Relaxed structures from a DFT study of interstitial Ni in NbO2 (I41/a)

They can include metastable forms and reference structures, such as a clean host or a free molecule. Learned potentials proposed many of the starting structures, and made any amorphous part.

A periodic cell (Nb32NiO64, charge +2), relaxed in r2SCAN with forces of up to 0.19 eV/Å left:
97
Lattice="-6.8629 -6.8629 -2.9952 -6.8629 6.8629 -2.9952 0 0 -11.981" pbc="T T T"
O -12.043 0.161 -16.544
O -10.58 -1.678 -15.093
O -7.063 1.819 -15.059
O -10.151 1.714 -14.939
Nb -8.537 -1.709 -14.791
Nb -8.595 1.872 -13.663
Nb -5.162 4.986 -13.707
O -5.263 -3.593 -13.527
O -8.574 -3.322 -13.461
Nb -11.679 -1.511 -13.47
Nb -5.468 -1.531 -13.453
O -8.457 -0.09 -13.48
O -12.086 0.437 -13.545
O -5.24 0.396 -13.534
O -8.597 3.824 -13.434
O -5.141 3.045 -13.29
Nb -5.303 -5.185 -12.244
Nb -8.515 -1.727 -12.185
O -3.876 -1.683 -12.056
Nb -1.911 -1.697 -12.123
O -7.242 -5.179 -11.976
O -10.032 1.684 -11.987
O -7.225 1.735 -11.999
O -3.282 1.671 -12.03
O -6.385 5.184 -11.925
O -10.602 -2.034 -11.816
O -6.521 -1.65 -11.811
Nb -8.334 5.193 -11.844
Nb -5.321 1.696 -11.738
Ni -10.526 -0.218 -11.541
O -5.172 -3.779 -10.72
Nb -1.709 1.584 -10.682
O -8.534 3.621 -10.616
O -1.719 -0.362 -10.463
O -8.649 -0.31 -10.533
O -5.108 3.25 -10.475
Nb -8.596 -4.995 -10.379
O -8.53 -3.081 -10.43
O -5.118 0.179 -10.433
O -12.061 0.386 -10.395
Nb -8.568 1.653 -10.295
Nb -5.084 -1.857 -10.242
Nb -5.002 1.721 -9.092
Nb -8.431 5.079 -9.122
O -7.053 -5.132 -8.961
Nb -5.129 -4.769 -9.015
O -10.638 -1.705 -9.002
O -6.675 -1.677 -9.011
O -3.507 -1.677 -8.969
O -10.144 1.706 -9.004
O -3.06 1.671 -8.961
O -6.432 5.147 -9
O -7.022 1.681 -8.929
Nb -8.621 -1.665 -8.825
Nb -5.077 -1.875 -7.668
Nb -8.595 1.836 -7.661
O -5.15 0.186 -7.551
O -8.582 -3.239 -7.515
O -5.266 3.131 -7.461
O -8.568 -0.153 -7.391
O -1.607 -0.213 -7.391
O -11.996 0.18 -7.435
O -8.531 3.792 -7.429
O -5.151 -3.817 -7.262
Nb -5.256 5.185 -7.325
Nb -5.311 1.604 -6.218
Nb -8.494 -1.72 -6.133
O -9.968 1.736 -6.057
O -7.235 -5.166 -6.032
O -10.452 -1.752 -5.969
O -6.488 -1.675 -5.975
O -3.622 -1.739 -6.01
O -3.267 1.663 -5.993
Nb -11.894 1.726 -5.912
O -7.224 1.688 -5.94
O -6.664 5.184 -5.936
Nb -5.32 -5.208 -5.719
Nb -1.748 1.57 -4.655
O -5.143 3.047 -4.742
Nb -5.038 -1.587 -4.64
O -8.714 3.626 -4.557
O -5.16 -3.655 -4.482
O -8.533 -3.084 -4.499
O -1.724 -0.385 -4.539
O -8.59 -0.341 -4.501
O -5.131 0.377 -4.507
Nb -8.632 -5.01 -4.359
Nb -8.635 1.581 -4.37
Nb -5.186 4.984 -4.32
O -6.513 -1.657 -3.174
O -7.058 -5.196 -3.133
O -3.858 -1.652 -2.986
O -3.133 1.761 -3.045
Nb -5.062 2.019 -3.013
O -6.768 5.101 -2.995
Nb -1.855 -1.713 -2.843
O -1.783 -0.178 -1.574

A periodic cell (Nb32NiO64, charge +4), relaxed in r2SCAN with forces of up to 0.11 eV/Å left:
97
Lattice="-6.8629 -6.8629 -2.9952 -6.8629 6.8629 -2.9952 0 0 -11.981" pbc="T T T"
Nb -11.994 -1.532 -16.612
O -12.057 0.445 -16.481
Nb -8.695 -1.726 -15.191
O -7.066 -5.056 -15.012
O -10.141 1.63 -15.006
Nb -8.662 4.816 -15.008
O -10.654 -1.649 -14.887
Nb -8.49 1.821 -13.727
Nb -5.111 -1.833 -13.649
O -8.595 -3.067 -13.504
O -8.492 -0.356 -13.547
O -5.122 0.192 -13.461
O -12.096 0.221 -13.383
O -5.132 3.286 -13.399
O -8.364 3.777 -13.349
O -5.157 -3.789 -13.233
Ni -10.004 0.182 -12.416
O -9.939 2.005 -12.159
Nb -8.349 -1.805 -12.074
Nb -5.245 1.711 -12.144
O -7.227 -5.11 -12.028
O -10.509 -1.668 -11.954
O -7.205 1.647 -11.966
O -6.478 5.24 -11.995
O -3.71 -1.8 -11.936
O -6.458 -1.688 -11.936
O -3.236 1.719 -11.871
Nb -5.264 -5.233 -11.776
Nb -11.928 1.722 -11.79
Nb -8.43 5.145 -11.787
O -1.68 -0.406 -10.562
Nb -1.683 1.498 -10.632
O -5.184 -3.732 -10.487
O -8.588 -3.037 -10.523
O -12.157 0.125 -10.455
Nb -8.679 1.575 -10.497
O -8.609 3.604 -10.461
Nb -8.598 -5.024 -10.358
O -8.468 -0.415 -10.404
O -5.14 0.296 -10.43
O -5.182 3.072 -10.43
Nb -5.21 5.018 -10.353
Nb -5.115 -1.739 -10.307
O -7.047 -5.076 -9.097
O -7.113 1.743 -9.085
O -3.1 1.765 -9.053
O -10.628 -1.757 -9.028
O -6.643 -1.77 -8.99
O -3.581 -1.699 -9.028
Nb -5.036 1.636 -8.978
O -10.097 1.661 -8.885
O -6.707 5.067 -8.895
Nb -8.691 -1.685 -8.808
Nb -8.552 -5.165 -7.666
Nb -8.545 1.849 -7.677
Nb -5.114 -1.658 -7.578
Nb -5.174 5.007 -7.603
O -8.555 -0.153 -7.462
O -1.713 -0.132 -7.549
O -5.143 0.376 -7.451
O -5.169 3.002 -7.469
O -8.572 3.818 -7.464
O -5.132 -3.6 -7.365
O -8.489 -3.218 -7.432
O -11.967 0.398 -7.396
Nb -11.932 -1.521 -7.34
Nb -5.25 -5.198 -6.155
Nb -1.847 -1.681 -6.185
Nb -8.422 -1.685 -6.125
Nb -8.43 5.286 -6.081
O -7.189 1.729 -6.049
O -3.249 1.741 -6.028
O -9.967 1.814 -6.022
O -7.225 -5.231 -5.945
O -10.434 -1.673 -5.865
O -3.768 -1.658 -5.902
O -6.491 -1.64 -5.918
O -6.462 5.144 -5.897
Nb -5.279 1.732 -5.71
O -5.185 -3.771 -4.658
O -8.523 3.764 -4.738
O -1.607 -0.28 -4.568
O -8.631 -3.186 -4.494
O -8.575 -0.253 -4.494
O -5.062 3.192 -4.471
O -5.126 0.284 -4.445
Nb -8.578 1.805 -4.353
Nb -5.132 -1.817 -4.28
O -3.037 1.665 -3.066
O -6.949 1.754 -3.141
Nb -5.018 -4.794 -2.961
O -6.613 5.129 -3.014
O -6.716 -1.766 -2.931
O -3.535 -1.62 -2.943
Nb -4.988 1.75 -2.796
O -1.685 -0.389 -1.404
Nb -1.739 1.609 -1.386

A periodic cell (Nb32NiO64), relaxed in r2SCAN with forces of up to 0.14 eV/Å left:
97
Lattice="-6.8629 -6.8629 -2.9952 -6.8629 6.8629 -2.9952 0 0 -11.981" pbc="T T T"
O -11.934 0.154 -16.402
O -7.011 -5.133 -15.03
O -10.095 1.692 -14.993
O -7.024 1.718 -14.955
O -10.63 -1.772 -14.895
Nb -8.69 -1.823 -14.846
Nb -8.57 1.937 -13.709
Nb -5.046 -1.576 -13.631
O -8.532 -0.225 -13.558
Nb -5.112 4.984 -13.627
O -5.112 0.34 -13.485
O -8.468 3.856 -13.512
O -5.071 -3.62 -13.427
O -12.032 0.37 -13.434
O -5.151 3.064 -13.441
O -8.577 -3.27 -13.306
Nb -12.069 -1.604 -13.31
Ni -10.068 0.34 -12.408
Nb -5.306 -5.156 -12.14
Nb -8.325 -1.717 -12.082
Nb -1.817 -1.645 -12.135
O -7.241 1.662 -12.11
O -7.228 -5.159 -11.953
O -6.428 -1.752 -12.005
O -10.462 -1.593 -11.963
O -3.288 1.721 -12.011
O -9.941 2.12 -11.983
O -6.46 5.187 -12.006
O -3.738 -1.721 -11.93
Nb -5.302 1.693 -11.814
Nb -8.404 5.159 -11.789
Nb -1.722 1.609 -10.65
O -5.144 -3.809 -10.545
O -8.616 -3.038 -10.517
O -5.175 0.117 -10.546
O -12.089 0.243 -10.486
O -5.196 3.248 -10.482
O -8.365 -0.403 -10.4
O -1.69 -0.318 -10.436
Nb -8.57 1.583 -10.449
O -8.397 3.616 -10.431
Nb -8.617 -4.995 -10.338
Nb -5.105 -1.881 -10.277
Nb -5.051 1.654 -9.163
O -10.113 1.644 -9.101
O -7.087 -5.027 -9.008
O -6.658 -1.839 -8.975
O -3.538 -1.765 -9.023
O -10.62 -1.681 -9.004
O -3.114 1.683 -8.973
O -7.051 1.669 -8.936
Nb -5.103 -5.033 -8.788
Nb -8.676 -1.706 -8.807
O -6.677 5.196 -8.843
Nb -8.617 1.875 -7.745
Nb -5.09 -1.645 -7.634
Nb -5.121 4.986 -7.59
O -8.604 -0.155 -7.465
O -1.682 -0.139 -7.524
O -11.961 0.333 -7.489
O -5.142 0.296 -7.463
O -5.157 3.073 -7.52
O -8.571 3.781 -7.461
O -8.595 -3.243 -7.398
Nb -11.961 -1.619 -7.294
O -5.169 -3.6 -7.246
Nb -8.392 -1.685 -6.151
Nb -5.348 -5.184 -6.063
Nb -1.812 -1.676 -6.146
O -7.258 1.716 -6.091
O -3.306 1.754 -6.074
O -7.266 -5.148 -5.995
O -9.924 1.731 -6.034
O -6.463 5.194 -6.004
O -10.426 -1.673 -5.918
O -6.481 -1.664 -5.934
O -3.739 -1.714 -5.933
Nb -11.877 1.685 -5.796
Nb -5.319 1.677 -5.848
Nb -8.404 5.144 -5.814
Nb -1.787 1.599 -4.656
O -5.154 3.27 -4.613
O -5.105 -3.823 -4.489
O -8.555 -3.06 -4.55
O -5.145 0.161 -4.512
O -8.524 -0.373 -4.381
O -1.719 -0.314 -4.439
Nb -8.572 1.572 -4.435
O -8.505 3.618 -4.424
Nb -8.596 -5.007 -4.314
Nb -5.122 -1.878 -4.321
Nb -5.038 1.736 -3.182
O -3.554 -1.747 -3.07
O -3.11 1.747 -2.956
O -6.639 -1.82 -2.933
O -6.643 5.226 -2.938
O -1.698 -0.139 -1.577

A periodic cell (Nb32NiO64, charge -2), relaxed in r2SCAN with forces of up to 0.14 eV/Å left:
97
Lattice="-6.8629 -6.8629 -2.9952 -6.8629 6.8629 -2.9952 0 0 -11.981" pbc="T T T"
O -12.024 0.127 -16.393
Nb -8.629 5.082 -15.198
O -10.605 -1.715 -15.003
O -7.063 1.839 -15.01
O -10.167 1.784 -14.926
Nb -8.677 -1.639 -14.811
Nb -8.594 1.883 -13.682
O -5.388 0.404 -13.619
Nb -5.109 5.009 -13.646
O -5.273 -3.622 -13.505
O -8.439 -3.203 -13.494
Nb -5.137 -1.605 -13.506
O -12.019 0.283 -13.494
O -5.146 3.038 -13.458
O -8.51 -0.109 -13.415
O -8.562 3.807 -13.44
Nb -12.003 -1.697 -13.325
Nb -5.313 -5.182 -12.124
Nb -8.433 -1.673 -12.146
O -10.411 -1.716 -11.963
Nb -5.367 1.636 -11.969
O -3.251 1.628 -11.979
O -9.959 1.716 -12.045
O -6.499 5.124 -12.014
O -7.248 -5.153 -11.939
O -3.77 -2.065 -11.936
O -6.475 -1.594 -11.854
O -7.289 1.731 -11.923
Nb -11.891 1.683 -11.835
Nb -8.424 5.162 -11.844
Ni -3.68 -0.266 -11.518
O -5.118 3.177 -10.742
O -1.669 -0.374 -10.551
Nb -1.664 1.638 -10.628
O -8.539 -3.064 -10.535
O -11.995 0.153 -10.46
O -8.696 3.652 -10.497
O -5.242 -3.808 -10.446
O -8.62 -0.35 -10.423
Nb -8.615 -4.997 -10.319
O -5.198 0.347 -10.342
Nb -8.671 1.591 -10.34
Nb -5.164 -1.876 -10.248
O -3.094 1.847 -9.087
O -7.081 1.866 -9.076
O -7.066 -5.209 -9.033
O -10.632 -1.769 -9.034
O -6.701 -1.714 -8.974
O -3.621 -1.669 -8.992
Nb -5.047 1.98 -9.019
O -6.738 5.198 -8.954
O -10.159 1.782 -8.888
Nb -8.703 -1.771 -8.821
Nb -5.137 5.019 -7.708
O -5.154 -3.582 -7.561
O -1.792 -0.125 -7.619
O -11.994 0.319 -7.555
O -5.157 0.415 -7.598
Nb -8.595 1.858 -7.649
Nb -5.142 -1.537 -7.542
O -8.568 -0.193 -7.526
O -8.607 3.834 -7.55
O -8.596 -3.279 -7.368
Nb -11.948 -1.586 -7.341
O -5.183 3.066 -7.339
Nb -5.281 -5.14 -6.179
Nb -1.848 -1.643 -6.192
Nb -8.398 -1.698 -6.14
O -7.224 -5.135 -5.994
O -7.247 1.65 -6.049
O -9.966 1.695 -6.046
O -3.305 1.688 -6.041
O -6.455 5.167 -6.011
O -10.418 -1.751 -5.93
O -6.462 -1.711 -5.899
O -3.807 -1.679 -5.925
Nb -8.373 5.154 -5.917
Nb -11.916 1.668 -5.818
Nb -5.324 1.678 -5.798
Nb -1.742 1.611 -4.673
O -8.527 3.583 -4.693
O -5.171 3.255 -4.574
O -5.159 -3.788 -4.486
O -8.538 -3.052 -4.455
O -8.567 -0.315 -4.538
O -1.783 -0.326 -4.467
O -5.14 0.151 -4.48
Nb -8.562 -5.003 -4.356
Nb -8.63 1.623 -4.348
Nb -5.104 -1.883 -4.228
Nb -5.014 1.724 -3.18
O -7.007 -5.23 -3.124
O -6.662 -1.676 -3.016
O -6.642 5.058 -2.978
O -3.601 -1.659 -2.889
O -3.09 1.714 -2.95
O -1.624 -0.221 -1.554

A periodic cell (Nb32NiO64, charge -1, atomic moments summing to 0.9 μB), relaxed in r2SCAN with forces of up to 0.17 eV/Å left:
97
Lattice="-6.8629 -6.8629 -2.9952 -6.8629 6.8629 -2.9952 0 0 -11.981" pbc="T T T"
O -11.937 0.144 -16.36
O -6.996 -5.165 -15.015
O -10.094 1.687 -14.995
O -7.017 1.728 -14.961
Nb -8.673 -1.885 -14.901
O -10.627 -1.798 -14.878
Nb -8.566 1.909 -13.717
Nb -5.038 -1.573 -13.624
O -8.526 -0.27 -13.597
Nb -5.102 5.001 -13.641
O -5.104 0.354 -13.508
O -8.474 3.838 -13.518
O -5.044 -3.632 -13.45
O -12.038 0.387 -13.409
O -5.156 3.077 -13.426
O -8.592 -3.24 -13.262
Nb -12.066 -1.613 -13.343
Ni -10.056 0.303 -12.436
Nb -5.298 -5.149 -12.121
Nb -8.341 -1.691 -12.054
Nb -1.818 -1.656 -12.126
O -7.241 1.645 -12.114
O -6.43 -1.749 -12.028
O -10.466 -1.613 -11.985
O -3.297 1.721 -12.001
O -9.946 2.093 -12.007
O -6.466 5.16 -12.024
O -7.222 -5.138 -11.948
O -3.745 -1.709 -11.92
Nb -5.295 1.694 -11.812
Nb -8.405 5.168 -11.811
O -5.194 0.115 -10.56
Nb -1.718 1.648 -10.639
O -5.148 -3.798 -10.529
O -8.593 -3.041 -10.511
Nb -8.573 1.59 -10.462
O -8.355 -0.406 -10.384
O -1.69 -0.303 -10.443
O -12.09 0.239 -10.447
O -5.231 3.223 -10.446
O -8.435 3.619 -10.434
Nb -8.613 -5.005 -10.323
Nb -5.113 -1.872 -10.278
Nb -5.048 1.64 -9.153
O -10.116 1.655 -9.108
O -7.083 -5.039 -9
O -6.656 -1.834 -8.962
O -3.544 -1.77 -9.028
O -10.623 -1.691 -9.023
O -7.055 1.669 -8.952
O -3.116 1.689 -8.965
Nb -5.097 -5.055 -8.769
Nb -8.69 -1.715 -8.81
O -6.699 5.224 -8.84
Nb -8.618 1.882 -7.757
Nb -5.088 -1.625 -7.63
O -1.69 -0.132 -7.552
Nb -5.139 5.003 -7.615
O -8.586 -0.15 -7.491
O -11.947 0.337 -7.501
O -5.167 3.069 -7.53
O -8.564 3.787 -7.478
O -8.576 -3.246 -7.405
O -5.15 0.309 -7.441
O -5.175 -3.58 -7.262
Nb -11.962 -1.605 -7.305
Nb -8.392 -1.677 -6.173
Nb -5.347 -5.156 -6.057
Nb -1.798 -1.668 -6.149
O -7.254 1.725 -6.097
O -3.305 1.756 -6.063
O -7.266 -5.149 -5.987
O -9.917 1.705 -6.05
O -6.477 5.164 -5.994
O -10.411 -1.669 -5.927
O -6.475 -1.654 -5.929
O -3.744 -1.695 -5.931
Nb -11.871 1.666 -5.785
Nb -5.318 1.698 -5.839
Nb -8.417 5.145 -5.81
O -8.539 -3.06 -4.594
Nb -1.782 1.595 -4.644
O -5.135 3.285 -4.611
O -5.152 0.187 -4.473
Nb -8.563 1.564 -4.451
O -5.111 -3.822 -4.446
O -8.537 -0.382 -4.385
O -1.725 -0.312 -4.424
O -8.534 3.607 -4.411
Nb -8.589 -5.013 -4.293
Nb -5.117 -1.859 -4.33
Nb -5.03 1.767 -3.168
O -3.554 -1.766 -3.082
O -6.632 -1.83 -2.906
O -3.098 1.766 -2.947
O -6.643 5.228 -2.949
O -1.705 -0.141 -1.556

A periodic cell (Nb32NiO64, charge +1, atomic moments summing to 0.9 μB), relaxed in r2SCAN with forces of up to 0.12 eV/Å left:
97
Lattice="-6.8629 -6.8629 -2.9952 -6.8629 6.8629 -2.9952 0 0 -11.981" pbc="T T T"
O -11.939 0.156 -16.406
O -7.014 -5.111 -15.014
Nb -8.7 -1.836 -14.95
O -10.088 1.662 -14.97
O -10.639 -1.767 -14.892
O -7.025 1.674 -14.946
Nb -8.56 1.924 -13.689
Nb -5.045 -1.571 -13.636
O -8.556 -0.317 -13.561
Nb -5.116 4.987 -13.649
O -5.081 0.346 -13.461
O -8.479 3.843 -13.528
O -5.052 -3.618 -13.413
O -8.568 -3.177 -13.364
Nb -12.1 -1.6 -13.357
O -12.048 0.382 -13.396
O -5.164 3.069 -13.438
Ni -10.059 0.315 -12.444
Nb -5.293 -5.155 -12.14
Nb -1.823 -1.635 -12.125
O -7.24 1.629 -12.1
Nb -8.335 -1.69 -11.998
O -6.443 -1.748 -12.024
O -10.487 -1.619 -12.005
O -3.276 1.772 -11.987
O -9.939 2.095 -11.963
O -6.471 5.186 -12.039
O -7.224 -5.125 -11.949
O -3.733 -1.71 -11.924
Nb -5.299 1.702 -11.809
Nb -8.416 5.156 -11.793
O -5.135 -3.805 -10.553
O -5.167 0.12 -10.553
Nb -1.715 1.624 -10.621
O -8.62 -3.041 -10.523
O -12.066 0.266 -10.507
O -8.355 -0.412 -10.395
O -1.689 -0.298 -10.431
Nb -8.563 1.602 -10.424
O -5.223 3.245 -10.428
O -8.396 3.611 -10.446
Nb -8.611 -5.021 -10.324
Nb -5.112 -1.873 -10.276
Nb -5.046 1.641 -9.152
O -10.104 1.625 -9.09
O -7.093 -4.997 -8.982
O -6.665 -1.838 -8.973
O -3.538 -1.761 -9.034
O -10.622 -1.667 -9.022
O -3.103 1.716 -8.973
O -7.051 1.651 -8.925
Nb -5.101 -5.007 -8.802
Nb -8.68 -1.718 -8.793
O -6.68 5.205 -8.832
Nb -8.613 1.868 -7.727
Nb -5.089 -1.654 -7.631
Nb -5.12 4.992 -7.602
O -8.603 -0.168 -7.462
O -1.685 -0.136 -7.542
O -11.966 0.339 -7.482
O -5.131 0.292 -7.459
O -5.162 3.083 -7.531
O -8.571 3.779 -7.469
O -8.609 -3.249 -7.403
Nb -11.957 -1.62 -7.312
O -5.159 -3.607 -7.23
Nb -8.388 -1.694 -6.157
Nb -5.347 -5.189 -6.055
Nb -1.802 -1.678 -6.148
O -7.256 1.719 -6.075
O -3.303 1.772 -6.072
O -7.262 -5.155 -5.999
O -9.92 1.735 -6.024
O -6.462 5.199 -6.015
O -10.424 -1.681 -5.926
O -6.481 -1.67 -5.936
O -3.731 -1.713 -5.935
Nb -11.871 1.693 -5.795
Nb -5.313 1.679 -5.85
Nb -8.404 5.128 -5.83
O -8.546 -3.088 -4.557
Nb -1.795 1.587 -4.641
O -5.159 3.269 -4.613
O -5.109 -3.822 -4.489
O -5.144 0.166 -4.514
O -8.534 -0.375 -4.4
O -1.724 -0.325 -4.44
Nb -8.572 1.594 -4.419
O -8.502 3.623 -4.413
Nb -8.594 -5.064 -4.304
Nb -5.121 -1.871 -4.326
Nb -5.036 1.738 -3.175
O -3.554 -1.752 -3.072
O -6.643 5.238 -2.958
O -6.64 -1.791 -2.916
O -3.11 1.742 -2.943
O -1.691 -0.155 -1.61

A periodic cell (Nb32NiO64, charge +3, atomic moments summing to 0.9 μB), relaxed in r2SCAN with forces of up to 0.25 eV/Å left:
97
Lattice="-6.8629 -6.8629 -2.9952 -6.8629 6.8629 -2.9952 0 0 -11.981" pbc="T T T"
O -12.054 0.161 -16.538
O -10.584 -1.673 -15.1
O -10.147 1.718 -14.918
Nb -8.546 -1.705 -14.79
Nb -8.584 1.876 -13.66
Nb -5.173 4.988 -13.703
O -5.267 -3.596 -13.522
O -8.578 -3.323 -13.466
Nb -11.675 -1.514 -13.469
Nb -5.467 -1.535 -13.453
O -8.443 -0.082 -13.482
O -12.118 0.438 -13.536
O -5.233 0.399 -13.534
O -8.588 3.828 -13.442
O -5.143 3.044 -13.28
Nb -5.268 -5.186 -12.233
Nb -8.522 -1.722 -12.2
O -3.882 -1.697 -12.052
Nb -1.915 -1.694 -12.134
O -7.243 -5.186 -11.993
O -10.041 1.713 -11.999
O -7.222 1.737 -12.004
O -3.283 1.673 -12.027
Nb -8.337 5.206 -11.868
O -6.387 5.183 -11.917
O -10.599 -2.018 -11.807
O -6.523 -1.656 -11.817
Nb -5.318 1.693 -11.725
Ni -10.525 -0.194 -11.537
O -5.218 -3.792 -10.702
Nb -1.713 1.586 -10.689
O -8.646 -0.301 -10.552
O -8.514 3.636 -10.644
Nb -8.591 -5.012 -10.465
O -1.737 -0.365 -10.469
O -5.092 3.249 -10.465
O -8.531 -3.092 -10.416
O -5.102 0.173 -10.426
O -12.088 0.389 -10.413
Nb -8.571 1.671 -10.311
Nb -5.085 -1.863 -10.238
Nb -5.031 1.716 -9.084
Nb -8.431 5.055 -9.111
O -7.13 -5.085 -8.958
Nb -5.16 -4.807 -9
O -10.639 -1.676 -9.007
O -6.67 -1.654 -9.009
O -3.511 -1.685 -8.955
O -10.152 1.707 -9.018
O -3.058 1.681 -8.961
O -6.422 5.128 -9.003
O -7.02 1.683 -8.933
Nb -8.622 -1.644 -8.846
Nb -5.081 -1.871 -7.653
Nb -8.594 1.828 -7.671
O -8.599 -3.232 -7.586
O -5.121 0.195 -7.52
O -8.57 -0.157 -7.386
O -1.579 -0.231 -7.369
O -11.998 0.179 -7.434
O -5.235 3.116 -7.438
O -8.517 3.79 -7.423
O -5.187 -3.821 -7.257
Nb -5.256 5.172 -7.323
Nb -5.286 1.599 -6.164
Nb -8.508 -1.73 -6.144
O -9.965 1.738 -6.072
O -7.241 -5.179 -6.018
O -10.462 -1.773 -5.963
O -3.618 -1.761 -6.005
O -6.504 -1.674 -5.966
O -7.205 1.682 -5.954
O -3.173 1.651 -6.029
Nb -11.887 1.726 -5.904
O -6.664 5.177 -5.935
Nb -5.285 -5.21 -5.721
O -5.083 3.043 -4.729
Nb -5.046 -1.605 -4.646
O -1.713 -0.375 -4.584
O -8.725 3.627 -4.567
O -5.173 -3.658 -4.471
O -8.525 -3.078 -4.503
O -8.6 -0.339 -4.521
O -5.106 0.372 -4.49
Nb -1.751 1.574 -4.538
Nb -8.641 1.584 -4.384
Nb -8.625 -5.008 -4.342
Nb -5.191 4.984 -4.325
O -6.515 -1.642 -3.17
O -7.058 -5.204 -3.108
O -7.062 1.832 -3.111
O -3.857 -1.651 -2.989
O -3.126 1.776 -3.043
Nb -5.085 1.998 -2.986
O -6.778 5.106 -3.001
Nb -1.866 -1.711 -2.849
O -1.793 -0.172 -1.579

A periodic cell (Nb32NiO64, charge +6), relaxed in r2SCAN with forces of up to 0.22 eV/Å left:
97
Lattice="-6.8629 -6.8629 -2.9952 -6.8629 6.8629 -2.9952 0 0 -11.981" pbc="T T T"
O -12.004 0.147 -16.414
O -10.609 -1.711 -15.021
O -10.129 1.778 -14.953
O -7.098 1.787 -14.929
Nb -8.704 -1.666 -14.828
O -6.683 5.135 -14.829
Nb -5.135 -1.6 -13.652
Nb -8.625 1.866 -13.657
Nb -5.089 4.974 -13.63
O -8.494 -3.247 -13.485
O -11.925 0.327 -13.546
O -5.162 -3.604 -13.422
O -8.513 -0.12 -13.426
O -5.216 0.341 -13.408
O -5.122 3.05 -13.39
O -8.696 3.858 -13.447
Nb -11.92 -1.613 -13.309
Nb -8.525 -1.707 -12.191
Nb -1.746 -1.69 -12.183
Nb -5.32 -5.178 -12.145
O -6.515 -1.766 -12.002
O -3.733 -1.727 -11.984
O -3.257 1.714 -11.962
O -7.287 2.02 -12.045
O -6.507 5.148 -11.951
Nb -8.397 5.184 -11.963
O -7.253 -5.246 -11.922
O -9.932 1.696 -11.943
O -10.432 -1.73 -11.831
Nb -11.933 1.59 -11.839
Nb -5.315 1.669 -11.779
O -8.474 -3.105 -10.559
Nb -5.126 -1.94 -10.62
Nb -1.699 1.638 -10.624
O -5.1 3.247 -10.554
O -8.54 -0.343 -10.451
O -1.757 -0.35 -10.465
Nb -8.536 1.701 -10.491
O -8.622 3.839 -10.483
O -5.15 -3.844 -10.399
O -4.91 0.172 -10.361
Nb -8.595 -5.057 -10.348
O -11.872 0.175 -10.297
Ni -6.718 0.049 -9.943
O -6.672 5.185 -9.059
O -7.054 -5.327 -9.029
O -3.791 -1.773 -8.987
O -6.491 -1.744 -8.974
O -9.902 1.757 -9.021
Nb -5.033 1.793 -9.041
O -3.072 1.765 -9.004
Nb -8.707 -1.881 -8.911
O -10.591 -1.828 -8.926
O -7.24 1.834 -8.91
O -8.518 -0.279 -7.631
Nb -5.16 5.047 -7.629
O -5.184 -3.687 -7.527
Nb -5.012 -1.597 -7.522
O -1.807 -0.374 -7.499
O -11.976 0.342 -7.513
O -5.232 0.352 -7.519
O -8.591 3.733 -7.517
Nb -8.668 1.697 -7.387
O -5.173 3.098 -7.404
O -8.51 -3.219 -7.307
Nb -12.064 -1.596 -7.338
Nb -5.315 -5.141 -6.087
O -10.477 -1.707 -6.05
Nb -8.441 -1.656 -6.075
O -3.29 1.649 -6.079
O -6.531 5.195 -6.059
O -7.218 -5.177 -6.011
O -6.479 -1.718 -6.038
O -3.783 -1.724 -6.003
O -10.039 1.704 -6.002
O -7.235 1.683 -6.041
Nb -1.764 -1.716 -5.853
Nb -5.234 1.706 -5.792
Nb -8.446 5.18 -5.845
Nb -1.745 1.727 -4.681
O -8.596 3.629 -4.554
O -5.083 -3.807 -4.523
O -8.585 -3.031 -4.535
O -8.591 -0.319 -4.521
O -1.779 -0.29 -4.506
O -5.187 0.168 -4.5
O -5.255 3.254 -4.543
Nb -8.671 -4.979 -4.374
Nb -8.612 1.632 -4.357
Nb -5.16 -1.864 -4.345
O -7.099 -5.165 -3.175
O -6.669 -1.733 -3.059
O -3.626 -1.733 -3.083
Nb -5.053 1.721 -3.104
O -3.127 1.732 -3.008
Nb -5.185 -5.164 -2.807
O -1.767 -0.151 -1.543
